DFT results

Crystal & Space group & System & experiment & Theory & Remark & Result \\
\hline
MgLaSi & I4$_1$md & - & - & LDA & - & cell volume per atom 24.1 A^3/atom \\
rutile GeO2 & P42/mnm & - & band gap 4.68 eV (rutile, 10 K, optical absorption) & GGA-PBE & - & calculated E$_g$ (direct) 1.623 eV \\
monoclinic Ag$_2$CO$_3$ & - & +4.5% isotropic strain within the (100) plane & unstrained Ag2CO3 (P21/m): volume 12.57 Å³/atom (diffraction) & PET-OMAD-S+D3(BJ) (machine-learned potential) & - & cell volume per atom 12.3 A^3/atom \\
Zn$_3$HgCdTe$_5$ & Cc & - & - & GGA-PBEsol & - & enthalpy of formation -0.34 eV atom⁻¹ \\
ScPb2BiO6 & Amm2 & - & - & r²SCAN & - & cell volume per atom 14.7 A^3/atom \\
Ga$_3$Sc$_4$BN$_8$ & Pm & P = 3 GPa & - & GGA-PBE & - & cell length a 5.881 Å; unit-cell edge length b 3.347 Å; cell parameter along the c axis 9.876 Å; ρ 4.372 g/cm³; avg. NN distance r$_{NN}$ 1.892 Å; shortest Ga nearest-neighbour distance 1.909 Å \\
VCsBr$_3$ & P6$_3$/mmc & +3% isotropic strain within the (10$\bar{1}$0) plane & - & RPBE & not the ground state & magnetic moment per atom 0.60 μB per atom \\
Mo$_3$Si & Fm$\bar{3}$m & - & - & RPBE+SOC & - & electronic DOS in a window of about ±0.2 eV centered on the Fermi energy 0.731 states/eV per atom; mean Fermi velocity ⟨v$_F$⟩ 4.322 10⁵ m/s \\
BSb & - & sheet & - & r²SCAN & - & workfunction 3.97 eV \\
CuGaS2 & P3m1 & +2% biaxial strain in the (0001) plane & - & PET-OMat-S (machine-learned potential) & - & energy difference ΔE with respect to the unstrained lattice 7.003 meV/atom; avg. in-plane stress (+ = tension) 2.770 GPa \\
CuAg$_2$Co$_3$ & P3m1 & under biaxial strain of +1.6% in the (0001) plane, other dimensions fixed & - & GGA-PBE & - & avg. NN distance r$_{NN}$ 2.582 Å; shortest Ag nearest-neighbour distance 2.715 Å; distance from Ag to its farthest first-shell neighbor 2.821 Å \\
VInLi$_4$O$_6$ & Cm & - & - & GGA-PBEsol & doubtful & electron effective mass m* 4.27 m₀ \\
CuAu-ordered GaInP2 & P-4m2 & at 1.5 GPa & Ga0.5In0.5P (alloy, F-43m) at ambient pressure: band gap 1.92 eV (298 K, totally disordered alloy, near 1:1 Ga:In) & r²SCAN0 & - & calculated E$_g$ (direct) 2.825 eV \\
WMo3S3Se5 & P3m1 & +1.6% biaxial strain in the (0001) plane & - & GFN1-xTB (tight binding) & - & harmonic mean of the directional hole effective masses 1.173 m₀; energy difference ΔE with respect to the unstrained lattice 5.191 meV/atom; avg. in-plane stress (+ = tension) 2.680 GPa \\
C15 V$_2$Hf & Fd$\bar{3}$m & - & volume 16.54 Å³/atom (diffraction) & SevenNet-l3i5 (machine-learned potential) & - & cell volume per atom 16.3 A^3/atom \\
simple cubic Bi & Pm$\bar{3}$m & - & - & GGA-PBEsol & doubtful: it includes the strain energy of another functional's geometry & energy relative to the R$\bar{3}$m phase 32.83 meV/atom \\
Mo2Se3Te & P3m1 & +0.5% uniaxial strain along [11-20] & - & PBE+D3(BJ) & - & cell volume per atom 20.8 A^3/atom \\
TiHfPb$_2$O$_6$ & P4mm & under biaxial strain of +1.5% in the (100) plane, other dimensions fixed & - & AM05 & - & harmonic mean of the directional hole effective masses 0.585 m₀ \\
TaNb$_4$C$_2$N$_3$ & P$\bar{6}$m2 & - & - & r²SCAN & - & electronic DOS in a window of about ±0.2 eV centered on the Fermi energy 0.408 states/eV per atom \\
Cu$_2$LiP$_2$ & I4/mmm & - & - & MACE-MPA-0 (machine-learned potential) & - & enthalpy of formation -0.33 eV atom⁻¹ \\
AlInAsSb & Pmm2 & - & - & GGA-PBE & - & cell length a 4.349 Å; unit-cell edge length b 4.399 Å; cell parameter along the c axis 6.202 Å; ρ 4.737 g/cm³; avg. NN distance r$_{NN}$ 2.617 Å \\
MoWO$_6$ & P4cc & -2.4% isotropic strain within the (001) plane & - & MACE-MPA-0 (machine-learned potential) & without LO-TO splitting & highest optical phonon frequency at Γ 1008 1/cm \\
ZnCdMg$_2$Se$_4$ & P4/mmm & - & - & r²SCAN+rVV10 & - & cell volume per atom 20.6 A^3/atom \\
Zr$_2$ScKO$_6$ & P4/mmm & - & - & r²SCAN & - & electron effective mass m* 0.94 m₀ \\